[PET-OMAD-S (machine-learned potential)] ScGa3Al2N6 in C222: volume = 11.5 Å³ per atom
[DFT (LDA)] tetragonal ZrPt3 in I4/mmm, tetragonal: volume = 15.7 Å³ per atom; vs experiment: ZrPt3 (Pm-3m): volume 15.88 Å³/atom (diffraction)
[PET-OMat-S (machine-learned potential)] tetragonal Co3Rh5 in P4/mmm, tetragonal: volume = 12.9 Å³ per atom
[SOGGA] trigonal RuMo4Ni in P3m1, trigonal, pressure: 7.5 GPa: volume = 13.9 Å³ per atom